Formula	Space group	System	Functional	Remark	Result	experimental value
YScAl2N4	P4/mmm	-	PET-OMAD-S (machine-learned potential)	without LO-TO splitting	highest zone-center phonon 752 cm-1	-
PtCu6	R-3m	at 5 GPa	r²SCAN	-	density of states within about 0.2 eV of the Fermi level 0.307 states/eV per atom	-
Bi2 Mn2 O3 Se2	I4/mmm	uniaxial strain ε = +3% along [100]	PET-OMat-S (machine-learned potential)	not the ground state	energy relative to the unstrained cell 4.261 meV/atom; uniaxial stress, positive in tension 2.505 GPa	-
As2 Au1 In1	P4/mmm	-	PW91	-	density of states within about 0.2 eV of the Fermi level 0.465 states/eV per atom; mean Fermi velocity 8.868 10⁵ m/s	-
Au1 Rb5 Se3	P-62m	-	revPBE+D3(BJ)	doubtful: it includes the strain energy of another functional's geometry	formation energy -0.77 eV/atom	-
Ca3SiO	Pm-3m	-	r²SCAN	-	calculated smallest direct gap 0.189 eV	Ca3SiO (Pnma): band gap = 0.87 eV (powder, diffuse reflectance)
C1 Ge1 Pb2	P3m1	-	rev-vdW-DF2	-	formation energy 0.74 eV/atom	-
N2 W1 Zr1	P-6m2	-	PBE	-	density of states within about 0.2 eV of the Fermi level 0.372 states/eV per atom; mean Fermi velocity 6.486 10⁵ m/s	-
InB2N3	Cmc21	-	PBEsol	-	formation energy -0.41 eV/atom	-
zinc-blende AlAs	F-43m	+1% biaxial strain in the (111) plane	PET-MAD-S 1.6 (machine-learned potential)	-	volume 23.3 Å³/atom	unstrained AlAs (F-43m): volume = 22.67 Å³/atom (diffraction)
Cr1 N2 W1	P-3m1	uniaxial strain ε = -1% along [0001]	PBEsol	doubtful	volume 8.9 Å³/atom	-
Br1 Hg1 I1	P-4m2	-	PBE+D3(BJ)	-	volume 36.6 Å³/atom	-
cubic CdF2	-	biaxially strained by +2.4% in the (111) plane	PBE+D3	-	energy relative to the unstrained cell 4.787 meV/atom; mean in-plane stress, positive in tension 2.257 GPa	-
ordered Rb1.5K1.5AgO	Pmmm	-	r²SCAN	-	hole mass (harmonic mean over directions) 1.283 m_e	-
ordered Mg0.5Hg0.5Se	R3m	-	PBEsol	-	volume 28.2 Å³/atom	-
W2S3Se	Cm	-1% biaxial strain in the (100) plane	PET-OMAD-S+D3(BJ) (machine-learned potential)	-	energy relative to the unstrained cell 3.463 meV/atom; mean in-plane stress, positive in tension -3.237 GPa	-
Pt3Ag5	Pm	-	PBE	-	volume 16.9 Å³/atom	-
ordered Zr0.5Ti0.5	Pm-3m	-	PET-OMat-S (machine-learned potential)	-	volume 20.0 Å³/atom	-
Ba2 Nb1 O6 Sn1	P4/mmm	-	r²SCAN	doubtful	density of states within about 0.2 eV of the Fermi level 0.116 states/eV per atom	-
Co1 Mo2 Pd1 Si2	R-3m	lattice parameters set to Mo2CoNiSi2 values	LDA	-	density of states within about 0.2 eV of the Fermi level 0.699 states/eV per atom	-
TaNbN2	P-6m2	-1.2% biaxial strain in the (0001) plane	PBE	-	volume 10.8 Å³/atom	-
ordered InSe0.25S0.75	Pm	+1.2% [001]/[010] shear strain	PBEsol	-	calculated smallest direct gap 1.331 eV	-
C2 Si1 Ta2 Ti1	I4mm	-	MACE-MPA-0 (machine-learned potential)	without LO-TO splitting	highest zone-center phonon 535 cm-1	-
TiSi2O6	C222	-	PBEsol	-	calculated band gap 4.16 eV	-